Calculated properties

We ran rVV10 on Na3Li(SO4)2·6H2O (R3c) and found that its isotropic shear modulus is 16.4 GPa, its isotropic Young's modulus is 42.7 GPa, its isotropic Poisson's ratio is 0.301, its elastic constant C11 is 59.6 GPa, its elastic constant C12 is 24.4 GPa and its elastic constant C13 is 23.4 GPa.
When gurimite (Ba3V2O8) is calculated with SCAN, the volume is 15.8 Å³ per atom. Experimentally, it has a volume of 15.79 Å³/atom (diffraction).